K3Au5Tl (Imma): calculated and measured properties

Volume: experiment: 25.82 Å³/atom (293 K, diffraction) | calculated: r2SCAN 26.37 Å³/atom; PBE 27.55 Å³/atom